First-principles data

Q: What does r2SCAN+rVV10 give for YCu₃Te₃ (yttrium copper telluride) [R-3]?
A: The volume is 23.4 Å3/atom.

Q: What does r2SCAN meta-GGA give for V₂FeB₂ (vanadium iron boride) [P4/mbm]?
A: The volume is 9.4 Å3/atom.

Measurements on TlIn3S5 (C2/m) find a volume of 23.56 Å³/atom (diffraction).
Q: What does r2SCAN meta-GGA give for TlIn₃S₅ (thallium indium sulfide) [C2/m]?
A: The volume is 24.3 Å3/atom.

In the lab, Nb3B4 (Immm) shows a volume of 10.97 Å³/atom (diffraction).
Q: What does r2SCAN+rVV10 give for Nb₃B₄ (niobium boride) [Immm]?
A: The volume is 10.4 Å3/atom.